Simulation summary

| Formula | Symmetry | Case | Method | Atomic volume [Å^3/atom] | experiment |
|---|---|---|---|---|---|
| CO2 | #62 | - | LDA | 12.4 | CO2 (Pa-3): volume 14.82 Å³/atom (150 K, diffraction) |
| Gd2S3-type O3Y2 | #62 | biaxially strained by +1.6% in the (001) plane | PBEsol | 12.7 | unstrained O3Y2 (Ia-3): volume 14.89 Å³/atom (diffraction) |
| LuBiO2 | R-3m | +0.75% uniaxial strain along [0001] | r²SCAN | 17.7 | - |
| ordered BiSbS0.5Te2.5 | #160 | +1% [11-20] uniaxial strain | PET-OMat-S+D3(BJ) (machine-learned potential) | 31.5 | - |
| GaBN2 | P-6m2 | at 3 GPa | LDA | 11.2 | - |
| Au4AgGa | Cmmm | - | MACE-MPA-0 (machine-learned potential) | 17.8 | - |
| Al2FeIr2MnTi2 | #115 | - | HSE06 | 13.3 | - |
| PbS | #160 | - | WC | 31.1 | PbS (Fm-3m): volume 26.06 Å³/atom (250 K, diffraction) |
| Cu2PbSe2Te | Imm2 | - | PET-OMat-S (machine-learned potential) | 26.5 | - |
| BaIrK2O5 | #71 | 8 GPa | PBEsol | 14.3 | - |
| spinel CoFe2O4 | Fd-3m | at 1.5 GPa | r²SCAN | 10.7 | - |
| NiTe5 | #65 | - | PET-OMat-S (machine-learned potential) | 31.3 | - |
| Hf2In2C | R-3m | - | HSE06 | 19.5 | - |
| I6MgNaSb | #149 | - | SevenNet-l3i5+D3(BJ) (machine-learned potential) | 37.3 | - |
| Si-III | - | +2.4% [001] uniaxial strain | MS0 | 18.5 | unstrained Si (Ia-3): volume 18.26 Å³/atom (diffraction) |
| As2Ca2Cl2OTi2 | #139 | biaxially strained by +0.75% in the (001) plane | PBEsol | 18.7 | - |
| CuGeLa | #187 | - | rVV10 | 22.6 | - |
| F6LuW | #225 | - | mBEEF | 18.2 | - |
| Cl4Cs2Pb | #12 | - | r²SCAN | 35.3 | - |
| BiPt16Zr | #12 | - | HSEsol | 15.4 | - |
| ZnTaNi2 | P4/mmm | - | PBEsol | 12.7 | - |
| Au4LaPb3 | #123 | - | TM | 24.9 | - |
| Eu2CN2Cl2 | C2/m | - | r²SCAN | 20.4 | volume 20.79 Å³/atom (diffraction) |
| Ru4V5W | #123 | - | rev-vdW-DF2 | 13.6 | - |